{"compound": "hardystonite (ZnCa2Si2O7)", "method": "RPBE", "theoretical least direct gap [eV]": 4.44}
{"compound": "monoclinic CsH2PO4", "space_group": "P2_1/m, #11", "method": "RPBE", "theoretical least direct gap [eV]": 5.04}
{"compound": "ZnIn2Te4", "space_group": "I-4", "method": "r2SCAN meta-GGA", "theoretical least direct gap [eV]": 1.36, "expt.": "smallest direct gap 1.87 eV (reflectivity)"}
{"compound": "orthorhombic CuCs2Cl4", "space_group": "Pnma, #62", "method": "B3LYP", "theoretical least direct gap [eV]": 2.76}
{"compound": "orthorhombic SnZrS3", "space_group": "Pnma, #62", "method": "HSE06 hybrid DFT", "theoretical least direct gap [eV]": 1.72, "expt.": "band gap 1.16 eV (powder, optical measurement)"}
{"compound": "monoclinic InCsTe2", "space_group": "C2/c, #15", "method": "rVV10", "remark": "it relaxed far from the starting structure", "theoretical least direct gap [eV]": 1.13}
{"compound": "BeTe", "space_group": "F-43m", "system": "on the r2SCAN structure", "method": "HISS", "theoretical least direct gap [eV]": 4.88, "expt.": "smallest direct gap 4.1 eV (zinc blende, 300 K, optical reflection)"}
{"compound": "Ag3CuS2", "space_group": "I41/amd", "system": "on the r2SCAN structure", "method": "DD-RSH-CAM with spin-orbit coupling", "theoretical least direct gap [eV]": 1.04, "expt.": "band gap 1.05 eV (tetragonal, 298 K, direct, approximate value)"}
{"compound": "hexagonal RbScSe2O6", "space_group": "P6_3mc, #186", "method": "PBE0", "theoretical least direct gap [eV]": 6.80, "expt.": "optical gap 4.9 eV (298 K, UV-vis diffuse reflectance)"}
{"compound": "rhombohedral CrBr3", "method": "rVV10", "theoretical least direct gap [eV]": 1.48, "expt.": "optical gap 1.48 eV (1.6 K, photoluminescence)"}
{"compound": "zircon-type LuPO4", "space_group": "I41/amd", "method": "HSE06+D3", "theoretical least direct gap [eV]": 8.16, "expt.": "band gap 8.3 eV"}
{"compound": "orthorhombic Sn3HgCs2S8", "space_group": "P2_12_12_1, #19", "system": "at the r2SCAN+rVV10 geometry", "method": "mBJ", "theoretical least direct gap [eV]": 2.50, "expt.": "band gap 2.72 eV (orthorhombic)"}